Simulation summary

## Ga3BO6 in Pnma, No. 62
r²SCAN results
volume: 9.2 Å³ per atom

## LaNi4Ge in P-6m2
r²SCAN results
volume: 14.7 Å³ per atom

## Na9NS3 in Pm-3m, No. 221
r²SCAN results
volume: 20.0 Å³ per atom

## ordered Ga0.5Al0.5S in P3m1, No. 156
rev-vdW-DF2 results
volume: 21.9 Å³ per atom

## LiCoSeS in P3m1, No. 156
r²SCAN results
volume: 15.4 Å³ per atom

## K3TaSe4 in I-43m, No. 217
r2SCAN+rVV10 results
volume: 31.3 Å³ per atom

## LaAcO2Te in I4mm, No. 107
r²SCAN results
volume: 23.6 Å³ per atom

## CaPtSn in F-43m, No. 216
r²SCAN results
volume: 24.4 Å³ per atom

## NaHSe in P21/m
rev-vdW-DF2 results
volume: 19.2 Å³ per atom

## KCuCl2 in I4/mcm, No. 140
r²SCAN results
volume: 26.1 Å³ per atom

## Li2GeF6 in Fm-3m, No. 225
HSE results
volume: 12.0 Å³ per atom
measured: Li2GeF6 (P321): volume 10.48 Å³/atom (diffraction)

## Sr(HF2)F in P4/nmm, No. 129
r²SCAN results
volume: 13.7 Å³ per atom

## Cs2PdF6 in Fm-3m, No. 225
r²SCAN results
volume: 20.3 Å³ per atom
measured: volume 20.25 Å³/atom (diffraction)

## spinel Na2MoO4
r²SCAN results
volume: 13.3 Å³ per atom
measured: volume 13.50 Å³/atom (298 K, diffraction)

## Li2CdSe2 in P3m1, No. 156
r²SCAN results
volume: 21.4 Å³ per atom

## NaBBr4 in I41/a, No. 88
r2SCAN+rVV10 results
volume: 27.9 Å³ per atom

## Sc2B3H in R-3m, No. 166
r²SCAN results
volume: 9.7 Å³ per atom

## LaTc3Si2 in P6/mmm
r²SCAN results
volume: 17.3 Å³ per atom

## ZrCuSn in P63mc
r²SCAN results
volume: 18.8 Å³ per atom

## Na4PtAu in I422
GGA-PBEsol results
volume: 23.5 Å³ per atom

## KSn2Ta3O10 in P4/mmm, No. 123
r²SCAN results
volume: 14.6 Å³ per atom

## LiNiSn in R-3m, No. 166
GGA-PBEsol results
volume: 16.8 Å³ per atom

## Ac4Bi3Po in I4/mmm
r2SCAN+rVV10 results
volume: 40.2 Å³ per atom

## Zr2Pd2GaBi in I-42d
r²SCAN results
volume: 21.1 Å³ per atom

## KCu6Se5 in P-4m2, No. 115
r²SCAN results
volume: 19.7 Å³ per atom

## La3SiBr3 in Pm-3m
r2SCAN+rVV10 results
volume: 32.2 Å³ per atom
measured: La3SiBr3 (I4132): volume 32.08 Å³/atom (diffraction)

## P2S in P3121, No. 152
optB86b-vdW results
volume: 23.3 Å³ per atom

## RbLa2CuTe4 in Cmcm, No. 63
r²SCAN results
volume: 35.8 Å³ per atom

## Cs3Sb2I3Br6 in P3m1
r2SCAN+rVV10 results
volume: 39.6 Å³ per atom

## YSnP2 in P4/mmm
r²SCAN results
volume: 22.6 Å³ per atom

## Ba2SrO3 in Immm, No. 71
r2SCAN+rVV10 results
volume: 19.6 Å³ per atom

## PbGeTe2 in R3m, No. 160
r2SCAN+rVV10 results
volume: 30.6 Å³ per atom